Computed values

Crystal; Symmetry; System; expt.; Functional; Remark; Result
Os2Np; Fd-3m; -; a = 7.528 Å (polycrystal); DFT (PBEsol); -; "a 7.441 Å; volumetric mass density 19.91 g/cm^3; nearest-neighbor distance averaged over all atoms 2.782 Å"
TiMn2S4; Cm; ε_biax = +1.6% in the (001) plane; -; PET-OMat-S (machine-learned potential); -; average volume per atom 16.1 Å³ per atom
GeIn2Te4; R-3m; -; -; r²SCAN+rVV10; -; density of states N(E) averaged over approximately EF ± 0.2 eV 0.195 states/eV per atom
C6H6Cl6FeO9Ru2; P-1; at 1.5 GPa; -; r²SCAN+SOC; -; total magnetic moment per atom 0.13 μ_B/atom
HfGeN2O; Cc; -1.5% biaxial strain in the (001) plane, other dimensions held; -; HSE06 hybrid DFT; -; effective mass of electrons 0.56 m₀
Ga3Ti; Pm-3m; -; -; SCAN; -; "density of states N(E) averaged over approximately EF ± 0.2 eV 0.526 states/eV per atom; average Fermi velocity 5.923 10⁵ m/s"
In6AuAgTi8; I4/mmm; -; -; r2SCAN meta-GGA; -; E_f -0.23 eV/atom
Ti2ZrPb3O9; P4/mmm; at a pressure of 6 GPa; -; HSE06 hybrid DFT; -; calculated band gap 2.73 eV
ordered W0.5Mo0.5Se0.75Te1.25; Cm; at a pressure of 4 GPa; -; mTASK; -; hole effective mass (harmonic mean over directions) 0.967 m₀
paramontroseite vanadium dioxide; -; under uniaxial strain of -1% in the [001] direction; -; r2SCAN meta-GGA; -; total magnetic moment per atom 0.33 μ_B/atom
Mg3BN3; P4/mmm; -0.75% biaxial strain in the (100) plane; -; GW (G0W0 from r²SCAN); -; calculated band gap 1.63 eV
NbAuIn; P63/mmc; on the lattice of NbAuAl; -; r2SCAN meta-GGA; -; "density of states N(E) averaged over approximately EF ± 0.2 eV 0.639 states/eV per atom; GH 90.60 GPa; isotropic Young's modulus in the Voigt–Reuss–Hill (VRH) scheme 243.2 GPa; stiffness matrix element C11 421.8 GPa; stiffness matrix element C12 266.3 GPa; stiffness matrix element C13 157.7 GPa"
Ni4PtCoMn4; P4/m; -; -; DFT (PBEsol); not the ground state; "a 5.731 Å; c-axis length 3.537 Å; volumetric mass density 10.13 g/cm^3; nearest-neighbor distance averaged over all atoms 2.443 Å; shortest Co–X distance (X in the first shell) 2.416 Å; maximum distance from Co to its first-shell neighbors 2.509 Å"
LiO; P63/mmc; started as wurtzite; -; TM; -; "density of states N(E) averaged over approximately EF ± 0.2 eV 1.146 states/eV per atom; ΔE (vs. P63/mmc phase) 564.6 meV atom⁻¹"
Ru3Ti5; P4/mmm; ε_biax = +0.8% in the (100) plane; -; HSE12s; -; calculated band gap 0.00 eV
ordered Si2.5Ge1.5C; Cm; at a pressure of 6 GPa; -; GFN1-xTB (tight binding); -; density of states N(E) averaged over approximately EF ± 0.2 eV 0.083 states/eV per atom
Zn2In2GaGe; P-1; P-1 order with 33% unlike pairs; -; DFT-LDA; doubtful: it includes the strain energy of another functional's geometry; ΔE vs. P1 order 1.236 meV atom⁻¹
Al2Ga3N4Sb; Cm; ε_biax = +2% in the (001) plane; -; DFT (PBEsol); -; "density of states N(E) averaged over approximately EF ± 0.2 eV 0.190 states/eV per atom; half-trace of the in-plane stress tensor (compression negative) 3.437 GPa"
LiGeNO; Pmmn; lattice parameters set to LiSnNO values; -; PBE0-1/3; -; calculated band gap 3.18 eV
HfTe; P63/mmc; -; -; HSE06 hybrid DFT; doubtful: it includes the strain energy of another functional's geometry; E_f -0.71 eV/atom
N (nitrogen); P21; -; N2 (Pa-3): optical gap 8.5 eV (film, 6 K, VUV absorption); HSE06+D3; -; calculated Eg^dir 9.547 eV
ZrNaK2OF5; I4mm; -; -; SevenNet-l3i5 (machine-learned potential); -; average volume per atom 16.9 Å³ per atom
beta-brass (CuZn); Pm-3m; -; C44 82.4 GPa (single crystal), Poisson's ratio 0.356 (298 K, adiabatic, Hill average of single-crystal elastic constants, ultrasonic); DFT (PBEsol); -; "stiffness matrix element C44 97.71 GPa; polycrystalline Poisson's ratio ν (Hill average) 0.371"
Al6CoCu4Fe; Amm2; -; -; HSE06 hybrid DFT; -; E_f -0.15 eV/atom